crystal & symmetry & case & lab value & method & theoretical band gap [eV] \\
\hline
Al$_{2}$LaLuO$_{6}$ & I$\bar{4}$2m & +2% uniaxial strain along [110], other dimensions held & - & r2SCAN0+D4 & 6.48 \\
GePtZr & F$\bar{4}$3m & at 4 GPa & - & PBE0 & 2.38 \\
TiSn2S6 & P-3m1 & - & - & LDA & 0.30 \\
Cd$_{3}$MgS$_{2}$Se$_{2}$ & P3m1 & on the lattice of MgZn3S2Se2 & - & HSE06@PBE & 2.16 \\
vacancy-ordered double perovskite cesium hexachlorostannate(IV) & - & +0.8% uniaxial strain along [001] & unstrained Cs2SnCl6 (Fm-3m): optical gap 4.53 eV (powder, diffuse reflectance) & HSE06@PBE & 3.97 \\
NbReS$_{8}$Ta$_{2}$ & P3m1 & - & - & rev-vdW-DF2 & 0.00 \\
GaInSSe & R3m & +3% uniaxial strain along [11-20] & - & PBE+D3(BJ) & 0.53 \\
SSe$_{3}$Zr$_{2}$ & P3m1 & on the lattice of Sn2SSe3 & - & r2SCAN & 0.66 \\
wurtzite aluminium antimonide & - & - & AlSb (cubic, F-43m): band gap 1.62 eV (298 K) & HSE06@PBE & 1.58 \\
Ga$_{3}$O$_{6}$Y & R3 & -3% biaxial strain in the (0001) plane & - & HSE06@PBE & 4.49 \\
GaNbO$_{6}$Sr$_{2}$ & P4/mmm & on the lattice of Sr2ScNbO6 & unstrained GaNbO6Sr2 (I4/m): band gap 3.8 eV (powder, diffuse reflectance) & PBEsol & 0.88 \\
Al$_{2}$As$_{2}$Ga$_{2}$PSb & Aem2 & - & - & LDA & 0.61 \\
B$_{2}$NP & P$\bar{4}$m2 & - & - & HSE03 & 1.12 \\
Cs$_{2}$LiO$_{4}$V & Cmc2$_{1}$ & +1% biaxial strain in the (001) plane & Cs2LiO4V (Cmc21): optical gap 3.7 eV (at an unstated temperature, by diffuse reflectance, on a polycrystalline sample) & r2SCAN & 4.50 \\
Ga4Se3Te3 & C2 & - & - & HSE06@PBE & 1.17 \\
C$_{2}$InV & P6$_{3}$mc & - & - & GW (G0W0 from PBE) & 0.87 \\